Computed values

According to PET-OMat-S (machine-learned potential), Al6 B1 Ga1 N8 (space group F-43m) has a volume of 10.2 Å^3/atom. According to PBEsol, a (110) slab of intermetallic CoNi2Cu3 (space group Pmmm) (film thickness 8.2 Å) has a D(E) averaged from about 0.2 eV below to about 0.2 eV above E_F of 0.931 states/eV per atom, a spin polarisation in the vicinity of the Fermi level of -60.56 % and a highest spin magnetic moment among all atomic sites of 1.807 Bohr magnetons. At the PBE level, a (001) slab of tantalum niobium silicide Ta2NbSi6 (space group C222) (film thickness 19.7 Å) shows a WF of 4.16 eV. According to PBE+D3, the (11-20) surface of CdZnSeTe (space group R3m) (4.3 Å film) has a specific surface energy of 0.39 J/m². According to PBE+D3(BJ), demicheleite-(Br) (BiSBr) (space group Pnma) has a volume of 26.8 Å^3/atom. In the lab, it shows a volume of 26.00 Å³/atom (diffraction). According to HSE06@PBE, a (10-10) slab of Se1 Sn3 Te2 (space group P-3m1) (film thickness 15.1 Å) has a computed band-gap energy of 0.27 eV. According to PBEsol, an Al-for-Zn substitution in a sheet of zinc gallium sulfide ZnGa2S4 (substituted fraction x = 1/4) has a lattice parameter a of 3.679 Å, a thickness d from the bottommost to the topmost atom of 9.028 Å, an average of the 6 shortest interatomic distances from the doping site of 2.421 Å and a change in the in-plane area per atom of 1.317 %. According to LAK, a neutral Sn vacancy (site 1 of 2) in Ge1 N4 Si1 Sn1 (space group Pm) (relative to the pure elements, supercell of 28 atoms) (remark: doubtful: it includes the strain energy of another functional's geometry) has a defect formation enthalpy ΔH_f of 7.52 eV. At the PBE level, intermetallic TaTiAl6 (space group P-6m2) shows a D(E) averaged from about 0.4 eV below to about 0.4 eV above E_F of 0.558 states/eV per atom. According to PBEsol, a F-for-N substitution (next to 3 Nb and 3 Ta) in tantalum niobium nitride TaNb2N3 (space group P2_1/m) (16.7% F substitution) has a lattice parameter a of 5.829 Å, a unit-cell edge length b of 2.972 Å, a unit cell dimension c of 7.865 Å, an average of the 6 shortest interatomic distances from the doping site of 2.461 Å and a relative variation of the volume per atom of 7.231 %. According to WC, the (010) surface of Bi4PO4Cl (space group C2/m) (3.9 Å film) has a computed band-gap energy of 1.12 eV. At the PBE+D3 level, the (100) surface of AuCuSn2 (space group Pnnm) (10.5 Å film) (remark: doubtful) shows a D(E) averaged from about 0.2 eV below to about 0.2 eV above E_F of 0.443 states/eV per atom. According to LDA, a neutral Cd interstitial in ScCd3 (space group P63/mmc) (24-atom cell, Cd-rich) (remark: doubtful: it includes the strain energy of another functional's geometry) has a defect formation enthalpy ΔH_f of 1.42 eV. According to PBE0@PBE, an atomically thin sheet of ordered GaTe0.5Se0.5 (space group P3m1) (1-layer slab) has a computed E_g^dir of 2.597 eV. As measured, GaTe0.5Se0.5 (alloy, monoclinic, C2/m) has a band gap of 1.8 eV (nanostructure, photoluminescence). At the PBEsol+D3 level, neutral interstitial P in indium gallium aluminum phosphide InGa3Al2P6 (space group P1) (24-atom supercell) (remark: doubtful) shows a net μ_spin per cell of 0.000 Bohr magnetons and a highest spin magnetic moment among all atomic sites of 0.000 Bohr magnetons. At the PBE+D3 level, a N-for-O substitution in rutile SnO2 (substituted fraction x = 1/16) shows a net μ_spin per cell of 1 Bohr magnetons and a highest spin magnetic moment among all atomic sites of 0.880 Bohr magnetons. At the MACE-MPA-0 (machine-learned potential) level, a Ta-for-W substitution in tungsten molybdenum nitride W2MoN3 (space group P-6m2) (substituted fraction x = 1/8) shows a substitutional energy of -1.51 eV. At the PBEsol level, O1 S1 Th1 (space group P4/nmm) (remark: doubtful) shows a mean clamped-ion dielectric constant of 7.578 and a zero-frequency electronic refractive index (directional average) of 2.753. According to MS2, a neutral Ga antisite on the Al site (site 2 of 2) in Al3 As2 Ga2 P3 (space group Imm2) (30-atom supercell) has a computed largest spacing between adjacent energy levels near the Fermi level of 1.829 eV and a computed HOMO-LUMO energy gap ΔE_HL of 1.829 eV. According to MACE-MPA-0 (machine-learned potential), a (0001) slab of hexagonal close-packed Zn (film thickness 20.9 Å) has a specific surface energy of 0.32 J/m². Experiment gives it a surface energy of 0.575 J/m² (hcp, single crystal, (0001) face, cleavage). At the r²SCAN level, a (100) slab of cobalt nickel silicide Co2NiSi6 (space group I4/mmm) (film thickness 7.5 Å) shows a total density of states (TDOS) at E_F of 0.544 states/eV per atom. At the PBEsol level, TiWTa4Al18 (space group Cmmm) shows a formation energy per atom of -0.31 eV per atom. According to PET-MAD-S 1.6 (machine-learned potential), the potassium iodide KI (space group Pm-3m) has a volume of 39.3 Å^3/atom. In the lab, KI (Fm-3m) shows a volume of 43.78 Å³/atom (diffraction). According to r²SCAN, Ge1 Pt6 Si7 Ti2 (space group Cm) (middle impurity pair) has a D(E) averaged from about 0.4 eV below to about 0.4 eV above E_F of 0.439 states/eV per atom and a defect pairing energy (negative when pairing is favourable) of 0.093 eV.